Calculated properties

| compound | symmetry | case | method | remark | result | measured |
|---|---|---|---|---|---|---|
| Sr$_{2}$ZnTe$_{2}$F$_{2}$ | P$\bar{4}$m2 | - | GGA-PBEsol | - | lowest q = 0 optical phonon frequency ν$_{opt}$ (minus sign if imaginary) 61.42 cm⁻¹; mean high-frequency relative permittivity 5.797; static refractive index n(0) averaged over directions 2.408 | - |
| ZrCo$_{2}$BSi | I4mm | - | GGA-PBEsol | - | in-plane ρ$_{0}$ × λ (⊥ c) 15.11 10⁻¹⁶ Ω m²; (ρλ)_c 8.546 10⁻¹⁶ Ω m²; Poisson's ratio ν$_{H}$ in the Hill approximation 0.244; v$_{L}$ (polycrystal) 7.572 km s⁻¹; speed of sound (shear waves, polycrystal) 4.406 km s⁻¹; elastic Debye temperature θ$_{D}$ 643.8 K | - |
| ZrSi2-type HfGe$_{2}$ | - | -1.5% (010) biaxial strain | vdW-DF3-opt1 | - | volume per atom 17.2 A^3/atom | unstrained HfGe2 (Cmcm): volume 18.03 Å³/atom (diffraction) |
| InAlO3 | Pmn21 | - | BLYP | - | calculated smallest valence-to-conduction band gap at the same k-point 1.191 eV | - |
| PtGeSe$_{2}$Te$_{2}$ | P$\bar{1}$ | - | rVV10 | - | formation energy -0.20 eV per atom | - |
| Zr4Au | I4/mmm | - | r2SCAN+SOC | - | volume per atom 21.8 A^3/atom | - |
| Mn$_{2}$YBiO$_{6}$ | R3 | - | GGA-PBEsol | without LO-TO splitting | highest phonon wavenumber at q = 0 (without LO–TO splitting) 519 cm⁻¹ | - |
| beta-cristobalite-type GeO2 | I-42d | +3% biaxial strain in the (001) plane, other dimensions held | WC | - | calculated band gap 3.67 eV | unstrained GeO2 (rutile, P42/mnm): band gap 4.68 eV (10 K, optical absorption) |